NaAuS (No. 63), element: Na / r²SCAN+rVV10, harmonic / 1D u_rms(Na) at 298 K (r2SCAN+rVV10) 0.201 angstrom
Cs2Se3 (No. 36) / a fit to the RPA's screening (on r²SCAN's bands) / screening wave vector 1.14 Å⁻¹
Na2ThTi3O9 (No. 62) / r²SCAN, of the electrons alone, at long wavelengths / RI 2.345 / birefringence magnitude 0.067
K2BaGe2Te2O12 (No. 147) / HSE06+D3 / volume 14.4 Å³/atom
La2MgSn2 (No. 127) / r²SCAN / density ρ 5.90 g cm⁻³ / energy above the convex hull of competing phases -3 meV atom⁻¹ / atomisation energy per atom 4.02 eV atom⁻¹ / total DOS at the Fermi energy 0.43 per eV per atom
Nd3TaO7 (No. 20) / r²SCAN / volume 14.7 Å³/atom [measured: volume 14.38 Å³/atom (298 K, diffraction)]
LuSn2 (No. 63) / linear response in PBEsol / electron-phonon coupling constant 0.43
ZnPd2AuO6 (Cmmm) / r²SCAN / volume 11.4 Å³/atom
Ti2NbAu (No. 131) / LDA / density ρ 9.95 g cm⁻³ / total DOS at the Fermi energy 0.66 per eV per atom
gamma′-V2O5 / r²SCAN / volume 13.5 Å³/atom [measured: V2O5 (Pmmn): volume 12.91 Å³/atom (diffraction)]
La3CuCl3 (No. 221) / phonons alone in PBEsol, at 300 K / electronic mean free path ℓ at T = 300 K 2.1 nm
C5H4 (No. 12) / HSE06 / calculated band gap 4.26 eV